According to r2SCAN, PbSSe3Zn3 (Pmm2, No. 25) (+1.5% uniaxial deformation along [010]) has a calculated band gap of 1.01 eV.

At the PBEsol level, intermetallic CoGa2Al6 (P-62m, No. 189) shows a volume of 15.6 Å³/atom.

Experimentally, unstrained Fe (Im-3m) has a saturation moment per atom of 2.2 μB (bulk). According to LDA+SOC, bcc Fe (Im-3m) (-0.8% uniaxial strain along [111]) has a magnetic moment of 2.02 μB/atom.

According to PBEsol, the rubidium sodium zinc telluride RbNaZnTe2 (C2/c, No. 15) has a hole mass (harmonic mean over directions) of 0.732 m_e.

At the r2SCAN level, Cd3MgS2Te2 (Pmm2, No. 25) shows a lattice constant a of 4.402 Å, a lattice constant b of 4.416 Å, a lattice constant c of 12.09 Å, a density of 4.810 g/cm³, a mean distance to the nearest neighbour of 2.637 Å and a shortest distance from Mg to its first shell of neighbours of 2.497 Å.

In the lab, Bi2S3 (phase not stated) shows a band gap of 1.3 eV (direct, approximate). According to r2SCAN, the bismuth sulfide Bi2S3 (Pccn, No. 56) has a calculated band gap of 1.90 eV.

At the r2SCAN level, intermetallic Pt10SnPb (Pmmm, No. 47) shows a density of states within about 0.4 eV of the Fermi level of 0.790 states/eV per atom, a shear modulus (Hill average) of 45.19 GPa, a Young's modulus (Hill average) of 126.9 GPa, a Poisson's ratio (Hill average) of 0.404, a longitudinal speed of sound in a polycrystal of 3.809 km/s and a transverse speed of sound in a polycrystal of 1.526 km/s.

According to TPSS, intermetallic W2Co3Al (P4/mmm, No. 123) (with the lattice vectors of Ti2Co3Al) has a calculated band gap of 0.00 eV.

At the r2SCAN+D3(BJ) level, P (Pa-3, No. 205) (pressure: 6 GPa) (remark: doubtful) shows a density of states within about 0.4 eV of the Fermi level of 0.303 states/eV per atom.

At the HSE06 level, a nanosheet of GeO shows a calculated band gap of 3.33 eV.

According to r2SCAN, the molybdenum chromium gallium carbide MoCrGaC (P-3m1, No. 164) has a volume of 12.0 Å³/atom.

At the vdW-DF3-opt2 level, intermetallic Mg4PdRh (Cmmm, No. 65) shows a formation energy of -0.45 eV/atom.

According to HSE06, intermetallic Pd2AgAuZn (Cmcm, No. 63) has a volume of 15.7 Å³/atom.

At the PET-OMat-S (machine-learned potential) level, ZnNi5 (Cmmm) shows a volume of 11.1 Å³/atom.

According to r2SCAN, Ge5Se7Sn2 (R-3m, No. 166) (+3% biaxial strain parallel to (0001), zero out-of-plane strain) has an energy relative to the unstrained cell of 16.16 meV/atom and a mean in-plane stress, positive in tension of 3.601 GPa.

According to GW (G0W0@r2SCAN), the barium zirconium oxide BaZrO3 (I4/mcm, No. 140) ([100]–[001] shear strain: +4.5%) has an onset of strong absorption (10 per μm) of 5.513 eV, a reflectance at 589 nm of 13.11 %, a refractive index at 589 nm of 2.135, an extinction coefficient at 589 nm of 0.000, a refractive index at 193 nm of 2.776 and an extinction coefficient at 193 nm of 0.553.

According to r2SCAN, the barium strontium niobium oxide Ba3SrNb2O9 (P-3m1, No. 164) ([0001]–[11-20] shear strain: +6.75%) (remark: doubtful) has a hole mass (harmonic mean over directions) of 2.031 m_e.

At the r2SCAN level, NiAl3 (Pmmm) (+0.8% biaxial strain in the (001) plane) shows a density of states within about 0.2 eV of the Fermi level of 0.386 states/eV per atom, a mean Fermi velocity of 7.764 10⁵ m/s, an energy relative to the unstrained cell of 0.666 meV/atom and a mean in-plane stress, positive in tension of 0.938 GPa.

When unstrained Ta2O5 (Pmmm) is measured, the volume is 12.73 Å³/atom (diffraction). According to HSE06, the tantalum oxide Ta2O5 (C2/m, No. 12) ((010) biaxial strain, ε = -0.75%) has a volume of 17.9 Å³/atom.

In experiments on TiNi3 (P63/mmc), the formation enthalpy is -169 kJ/mol (by direct synthesis calorimetry). At the SevenNet-l3i5 (machine-learned potential) level, intermetallic TiNi3 (Pmmn, No. 59) shows a formation energy of -0.50 eV/atom.

At the DD-RSH-CAM level, Ruddlesden–Popper Cd2F7K3 (I4/mmm, No. 139) shows a calculated smallest direct gap of 10.73 eV and a median energy of the optical transitions of 21.40 eV.

In the lab, C2H2N4O12 (P21/c) shows a volume of 11.43 Å³/atom (173 K, diffraction). According to PET-OMat-S+D3(BJ) (machine-learned potential), C2H2N4O12 (P21/c) has a volume of 12.0 Å³/atom.

At the r2SCAN level, intermetallic BaIr2Cd5 (Immm, No. 71) shows a density of 9.444 g/cm³, a mean distance to the nearest neighbour of 2.788 Å, a lattice constant a of 4.423 Å, a lattice constant b of 8.204 Å, a lattice constant c of 10.50 Å and a mean distance from the Cd site to its first shell of neighbours of 2.771 Å.

According to PET-OMat-S (machine-learned potential), intermetallic TaMo3 (Immm, No. 71) has a formation energy of -0.12 eV/atom.